Calculations on rhombohedral MgCdHg2Te4 [R3m] with PBEsol yield an average volume per atom of 34 A^3/atom.
Calculations on U [Cmcm] with r²SCAN yield an average volume per atom of 20 A^3/atom. As measured, it has a volume of 20.75 Å³/atom (diffraction).
Calculations on C6H2B2Cl2O4 [P-1] (at 2 GPa) with LDA yield an average volume per atom of 11 A^3/atom. In the lab, C6H2B2Cl2O4 (P-1) at ambient pressure shows a volume of 13.04 Å³/atom (100 K, diffraction).
With PBEsol, we obtain for CaRhAs [P213] an average volume per atom of 21 A^3/atom.
With PET-OMAD-S (machine-learned potential), we obtain for trigonal ordered In0.5Ga0.5P [P3m1] (-1.5% isotropic strain within the (0001) plane) an average volume per atom of 22 A^3/atom.
Calculations on monoclinic TiPtCo2 [P2_1/m] with r2SCAN+rVV10 yield an average volume per atom of 13 A^3/atom.
Calculations on tetragonal perovskite potassium metaniobate with HSE06 yield an average volume per atom of 13 A^3/atom. As measured, it has a volume of 12.98 Å³/atom (diffraction).
Calculations on orthorhombic Ag2CdHfSSe3 [Amm2] with PBEsol yield an average volume per atom of 26 A^3/atom.
Calculations on CrMnGe [P63/mmc] with PBEsol yield an average volume per atom of 12 A^3/atom.
With r²SCAN, we obtain for monoclinic AgCuIn2S4 [C2] an average volume per atom of 23 A^3/atom.
Calculations on tetragonal NiPdAuZn3 [I4/mmm] (-1.5% isotropic strain within the (110) plane) with PBEsol yield an average volume per atom of 13 A^3/atom.
With r²SCAN, we obtain for orthorhombic Ag7Sn [Fmmm] an average volume per atom of 18 A^3/atom.
With MACE-MPA-0 (machine-learned potential), we obtain for cubic Gd3SnS [Pm-3m] an average volume per atom of 29 A^3/atom.
With PBEsol, we obtain for cubic Cs2NaCoC6N6 [Fm-3m] (+3.6% isotropic strain within the (001) plane) an average volume per atom of 21 A^3/atom.
Calculations on triclinic NaHg2GaS4 [P1] with PET-OMat-S (machine-learned potential) yield an average volume per atom of 26 A^3/atom.
With MACE-MPA-0+D3(BJ) (machine-learned potential), we obtain for monoclinic auric chloride (AuCl3) [P2_1/c] an average volume per atom of 27 A^3/atom. In the lab, it shows a volume of 26.81 Å³/atom (diffraction).
With PBEsol, we obtain for triclinic AgAuGa2Se8 [P-1] an average volume per atom of 21 A^3/atom.
With PBEsol, we obtain for orthorhombic CuSnAgIn [Pmm2] an average volume per atom of 20 A^3/atom.
With r²SCAN, we obtain for tetragonal ZrHf4Co [P4/mmm] an average volume per atom of 20 A^3/atom.
With r2SCAN+D3(BJ), we obtain for monoclinic dibismuth triselenide (Bi2Se3) [C2/m] an average volume per atom of 29 A^3/atom. Experimentally, Bi2Se3 (R-3m) has a volume of 28.38 Å³/atom (diffraction).
With r²SCAN, we obtain for trigonal CaCu2Zn3O6 [P31m] an average volume per atom of 12 A^3/atom.
With SevenNet-0 (machine-learned potential), we obtain for rhombohedral HgBiP [R3m] (remark: doubtful: it relaxed to a cell whose proportions differ from the given one's by over 8%) an average volume per atom of 29 A^3/atom.
With vdW-DF-C09, we obtain for rhombohedral HgZn4Se2Te3 [R3m] an average volume per atom of 28 A^3/atom.
Calculations on β-divanadium pentoxide [P2_1/m] (+1% isotropic strain within the (001) plane) with r2SCAN+D3(BJ) yield an average volume per atom of 11 A^3/atom. When unstrained V2O5 (Pmmn) is measured, the volume is 12.80 Å³/atom (292 K, diffraction).
With HSE06, we obtain for monoclinic Ti4CoNiAl5 [Pm] (-2% isotropic strain within the (010) plane) an average volume per atom of 15 A^3/atom.
With LDA, we obtain for rhombohedral Pb4SnS2Se3 [R-3m] (+2% isotropic strain within the (0001) plane) an average volume per atom of 27 A^3/atom.
Calculations on trigonal Ni5AgIn9 [P31m] with r²SCAN yield an average volume per atom of 18 A^3/atom.
With PET-OMat-S (machine-learned potential), we obtain for tetragonal Zr3Ru2Pt [P4/mmm] (+1% isotropic strain within the (001) plane) an average volume per atom of 18 A^3/atom.
Calculations on Mg2V2O7 [P-1] (-3% biaxial strain in the (001) plane) with HSE06 yield an average volume per atom of 12 A^3/atom. As measured, unstrained Mg2V2O7 (P-1) has a volume of 12.13 Å³/atom (diffraction).
With WC, we obtain for tetragonal HfAu2 [I4/mmm] an average volume per atom of 18 A^3/atom.
With PBEsol, we obtain for tetragonal BaCaTa2O6 [P4/mmm] an average volume per atom of 13 A^3/atom.
Calculations on tetragonal Ta2Mo3 [I4/mmm] with r²SCAN yield an average volume per atom of 16 A^3/atom.